| formula | symmetry | case | functional | remark | result | experiment |
|---|---|---|---|---|---|---|
| rhombohedral Hf2ZnMgO6 | R3 | -2.4% biaxial strain in the (0001) plane, other dimensions held | HSE06@PBE | - | calculated Eg^dir 6.741 eV | - |
| rock-salt rubidium chloride | Fm-3m | -3% biaxial strain in the (001) plane | PBEsol | - | wavenumber of the lowest-lying optical phonon at the Brillouin zone centre (negative if imaginary) 99.84 cm⁻¹; ⟨ε∞⟩ 2.456 | unstrained RbCl (NaCl structure, Fm-3m): electronic permittivity = 2.19 (square of refractive index) |
| monoclinic Nb2AsP | Cm | -2% uniaxial strain along [001] | PBEsol | - | DOS within ~0.4 eV of EF 0.264 states/eV per atom; ΔE vs. the undeformed cell 4.654 meV per atom; uniaxial tensile stress (negative in compression) -4.569 GPa | - |
| monoclinic Ge5Si2C3 | Cm | at 8 GPa | r2SCAN | - | length of lattice vector a 20.90 angstrom; unit-cell parameter b 2.810 angstrom; c-axis lattice parameter 4.588 angstrom; D_calc 5.727 g/cm^3; avg. NN distance rNN 1.998 angstrom; shortest center-to-vertex distance in the Ge coordination polyhedron 1.897 angstrom | - |
| rhombohedral zinc | R-3m | - | optB88-vdW | - | volume 14.3 Å3/atom | Zn (P63/mmc): volume = 15.21 Å³/atom (diffraction) |
| trigonal AlInSb2 | P3m1 | - | revPBE | - | wavenumber of the lowest-lying optical phonon at the Brillouin zone centre (negative if imaginary) 41.10 cm⁻¹ | - |
| orthorhombic BiSn2Ni6Sb | Pmm2 | - | SCAN | doubtful: it includes the strain energy of another functional's geometry | E_form -0.04 eV/atom | - |
| monoclinic AlGa2BAs4 | Pm | -0.75% uniaxial strain along [100] | GFN1-xTB (tight binding) | - | ΔE vs. the undeformed cell 0.278 meV per atom; uniaxial tensile stress (negative in compression) -0.584 GPa | - |
| monoclinic Sn2K2Se5 | C2/c | +2% biaxial strain in the (010) plane | PET-OMat-S (machine-learned potential) | - | ΔE vs. the undeformed cell 2.847 meV per atom; average in-plane stress (tensile positive) 0.704 GPa | - |
| orthorhombic Nb3SnGe4 | Pmm2 | - | PBEsol | - | E_form 0.23 eV/atom | - |
| rhombohedral FeCr3Si4 | R3 | +3.6% biaxial strain in the (0001) plane | RPBE | - | DOS within ~0.2 eV of EF 0.783 states/eV per atom; spin polarisation near the Fermi level -5.35 %; largest local magnetic moment (spin contribution) 0.978 μ_B | - |
| tetragonal GaScN2 | P4/mmm | - | PBEsol | - | volume 10.5 Å3/atom | - |